Task: estimate the TPSS result for hexagonal Ba2Ag2CSe (space group P-6m2, no. 187) (remark: doubtful).
Answer: density of states within about 0.2 eV of the Fermi energy 0.090 states/eV per atom

Q: What does DFT-PBEsol give for tetragonal Cs2Ag2TiTe4 (space group P4_2/mcm, no. 132) (remark: doubtful)?
A: The ε∞ (isotropic average) is 6.697 and the n_avg (long-wavelength limit, mean over directions) is 2.588.

Task: estimate the MACE-MPA-0 (machine-learned potential) result for rhombohedral BiMn2SbO6 (space group R3, no. 146).
Answer: lowest Γ-point phonon frequency excluding acoustic modes (imaginary reported as negative) 59.60 1/cm

Task: estimate the DFT (LDA) result for monoclinic Cd4SSe2Te (space group Pm, no. 6) (under biaxial strain of -2% in the (001) plane).
Answer: average volume per atom 27.6 Å³/atom

Q: What does SevenNet-l3i5 (machine-learned potential) give for Ba3SrZr2O8 (space group Amm2) (+3% uniaxial strain along [001])?
A: The average volume per atom is 17.4 Å³/atom.

Q: What does MACE-MPA-0 (machine-learned potential) give for beta-TaNO (space group P2_1/c, no. 14)?
A: The average volume per atom is 10.9 Å³/atom.
As measured, it has a volume of 10.76 Å³/atom (diffraction).

Task: estimate the GW (G₀W₀@PBE) result for 3R-molybdenum disulphide (space group R3m, no. 160) ((0001) in-plane biaxial strain of +2.25%, no out-of-plane cell relaxation).
Answer: calculated E_gap 1.08 eV

Task: estimate the DFT-PBE result for trigonal TaMoSe2Te2 (space group P3m1, no. 156).
Answer: density of states within about 0.2 eV of the Fermi energy 0.500 states/eV per atom

Q: What does PET-OMat-S (machine-learned potential) give for ZnSc2S4 (space group Fd-3m)?
A: The average volume per atom is 21.0 Å³/atom.

Q: What does HSEsol give for monoclinic Ge3Si (space group C2/m, no. 12)?
A: The calculated E_gap is 0.69 eV.

Task: estimate the DFT (LDA) result for TiMoS4 (space group P-6m2).
Answer: K0 64 GPa

Q: What does DFT-PBEsol give for tetragonal Mn2PtPd5 (space group P4/mmm, no. 123) (under biaxial strain of -0.8% in the (110) plane)?
A: The density of states within about 0.2 eV of the Fermi energy is 1.067 states/eV per atom, the spin polarisation in the vicinity of the Fermi level is 10.45 %, the largest local magnetic moment (spin contribution) is 3.794 Bohr magnetons, the E(ε) − E(0) is 1.947 meV per atom and the average in-plane stress (tensile positive) is -2.681 GPa.

Task: estimate the DFT-PBEsol result for hexagonal AuAg3In2 (space group P-6m2, no. 187) (at the lattice parameters of AuCu3In2).
Answer: density of states within about 0.2 eV of the Fermi energy 0.180 states/eV per atom

Task: estimate the rev-vdW-DF2 result for trigonal SnSi2CGe2 (space group P3m1, no. 156).
Answer: cell length a 3.213 Å, c-axis lattice parameter 12.35 Å, density 4.996 g/cm3 and average nearest-neighbor distance ⟨dNN⟩ 2.241 Å

Q: What does DFT-PBE give for tetragonal aluminum niobate (space group P-4m2, no. 115) (remark: doubtful)?
A: The me* is 0.71 mₑ.

Q: What does revTPSS give for rhombohedral Sn2Si3C4Ge (space group R3m, no. 160) (at 6 GPa)?
A: The density of states within about 0.2 eV of the Fermi energy is 0.210 states/eV per atom.